Within HISS, Y2In2AlN5 (space group #166) (sheared by +4.5% between the [0001] and [11-20] axes) is found to have a theoretical minimum direct band gap of 3.318 eV. Within LDA, potassium aurate (space group #12) is found to have a theoretical minimum direct band gap of 1.745 eV. TlPbFCl2 (space group #11) was studied in HISS, where its theoretical minimum direct band gap equals 4.469 eV. Within DD-RSH-CAM, 8H-zinc sulfide (at 3 GPa) is found to have a theoretical minimum direct band gap of 4.275 eV. Experiment gives ZnS (8H, P63mc) at ambient pressure a band gap of 3.83 eV. Within HSE06, RbHgF (space group #129) (with the lattice vectors of CsHgF) (remark: doubtful: it relaxed to a cell whose proportions differ from the given one's by over 8%) is found to have a theoretical minimum direct band gap of 3.304 eV. famatinite-type InGa3N4 was studied in HSE12, where its theoretical minimum direct band gap equals 2.532 eV. Experimentally, InGa3N4 (alloy, P63mc) has a band gap of 2.55 eV (film, 105 nm, 295 K, optical transmission). tI16-B2CO was studied in LDA, where its theoretical minimum direct band gap equals 3.711 eV. GaPSe4 (space group #112) was studied in rVV10, where its theoretical minimum direct band gap equals 1.276 eV.